Calculated properties

crystal, space group, system, experiment, theory, remark, result
tetragonal Sc2O2Se, I4/mmm, "iodine substitutional on selenium (I_Se), 1 of 5 replaced", -, AM05, doubtful: it includes the strain energy of another functional's geometry, ΔE_sub 1.1 eV
Nb, Im-3m, "(111) surface, 7.5 Å film", -, r²SCAN, -, density of states within about 0.2 eV of the Fermi energy 0.991 states/eV per atom
orthorhombic Ta2NbC3, Immm, -, -, r²SCAN, -, density of states within about 0.2 eV of the Fermi energy 0.304 states/eV per atom
monoclinic In2Ga4P3As3, Cm, -, -, GGA-PBEsol, -, calculated band gap 0.5 eV
1T-TiSe2, -, "sheet, 1-layer slab", -, DFT-LDA, -, cleavage energy E_cl 0.3 J/m^2
V2AlC MAX phase, -, "neutral aluminum on the vanadium site (Al_V), 32-atom supercell", -, r²SCAN, -, average nearest-neighbor outward relaxation at the defect site 0.031 Å; maximum atomic displacement in the host lattice 0.043 Å
orthorhombic TiVSi4(010) surface, Amm2, 3.5 Å thick layer, -, PET-OMat-S (machine-learned potential), -, surface energy 1.9 J/m^2
trigonal SnSi3(11-20) surface, P3m1, "slab thickness 4.0 Å, H-passivated", -, r²SCAN, -, excess energy per unit surface area vs. the bulk and free H2 molecules 0.149 J/m^2
rhombohedral Ga3Al2As5, R3m, "neutral gallium-site vacancy (V_Ga) (site 2 of 3), 40-atom simulation cell, with respect to the elemental phases", -, PBEsol+D3, doubtful: it includes the strain energy of another functional's geometry, formation energy 3.6 eV
rock-salt PbSe, Fm-3m, "Ge substituting for Pb, 1 in 16", -, r²SCAN+rVV10, doubtful: it includes the strain energy of another functional's geometry, ΔE_sub 1.3 eV
BiAs2SbSe3Te3, -, sheet, -, HSE, -, calculated band gap 1.0 eV
monoclinic AlBN2, Cm, -, -, HSE06@PBE, -, calculated band gap 3.7 eV
tetragonal SiSe2(110) surface, I-42d, 12.1 Å thick layer, -, GGA-PBE, -, electron affinity (EA) 4.2 eV
orthorhombic SnSiO4, Pmn21, -, -, PBE0@PBE, -, calculated band gap 4.3 eV
rhombohedral CdInAlO4, R3m, "gallium substitutional on aluminum (Ga_Al), 1 of 4 replaced", -, PBE0@PBE, -, calculated largest spacing between adjacent energy levels near the Fermi level 3.090 eV; calculated HOMO-LUMO energy gap ΔE_HL 3.090 eV
monoclinic Mo2S3Se, Cm, -, -, DFT-LDA, -, calculated minimum direct energy gap 1.450 eV
tetragonal LaSbTe(100) surface, P4/nmm, 10.9 Å thick layer, -, GGA-PBE, -, work function 4.3 eV
orthorhombic SrAg2(110) surface, Imma, 4.1 Å thick layer, -, GGA-PBE, -, density of states within about 0.2 eV of the Fermi energy 0.348 states/eV per atom
triclinic Co3Ni2Si10, P-1, "copper substitutional on nickel (Cu_Ni), 1 of 4 replaced", -, rVV10, -, density of states within about 0.4 eV of the Fermi energy 0.186 states/eV per atom
TiCrSb2, -, "(10-10) film, about 14 Å thick, with P for the outermost Sb", -, r²SCAN, doubtful, density of states within about 0.2 eV of the Fermi energy 0.463 states/eV per atom; electron spin polarization in an energy window around E_F -3.72 %; maximum site-projected spin moment 2.983 μ_B
CGeSi4, Imm2, "(100) surface, 7.2 Å film", -, GGA-PBEsol, -, surface energy 1.1 J/m^2
ZrO2, -, "(010) film, roughly 10 Å in thickness, outermost O sites occupied by Se", -, r²SCAN, -, calculated minimum direct energy gap 2.313 eV
rhombohedral RhCo(10-11) surface, R-3m, 4.5 Å thick layer, -, PET-OMat-S (machine-learned potential), -, surface energy 2.1 J/m^2
tetragonal CaWO4, I41/amd, -, CaWO4 (I41/a): formation enthalpy = -392.5 kcal/mol (298 K), r²SCAN, -, ΔH_f -2.8 eV atom⁻¹
rhombohedral NaLiTaNbO6, R3, -, -, vdW-DF-cx, -, effective mass of electrons 1.19 mₑ
Sn2Si6C7Ge, P3m1, "neutral Si vacancy (site 1 of 6), 48-atom cell", -, GGA-PBE, -, density of states within about 0.4 eV of the Fermi energy 0.186 states/eV per atom
SnC, I-4m2, "neutral H interstitial, under -1.5% of biaxial strain in the (001) plane, 32-atom cell, Sn-rich", -, GGA-PBEsol, -, formation energy 1.9 eV
WSSe, R3m, "sheet, 3 layers", -, r²SCAN+rVV10, doubtful, electron affinity (EA) 3.4 eV
YCl3, Pm-3m, -, YCl3 (C2/m): volume = 31.05 Å³/atom (diffraction), PET-MAD-S 1.6 (machine-learned potential), -, mean atomic volume 37 Å³/atom
tetragonal WMoO6, P4mm, "tantalum substitutional on tungsten (Ta_W), 1 of 4 replaced", -, GGA-PBE, doubtful, ΔE_sub -0.6 eV
trigonal HfGeTi2O8, P3, -, -, optB88-vdW, -, mean atomic volume 25 Å³/atom
HfSnS4, P3m1, "P substituting for S (site 3 of 4), 1 in 16", -, r²SCAN, -, calculated largest spacing between adjacent energy levels near the Fermi level 0.723 eV; calculated HOMO-LUMO energy gap ΔE_HL 0.000 eV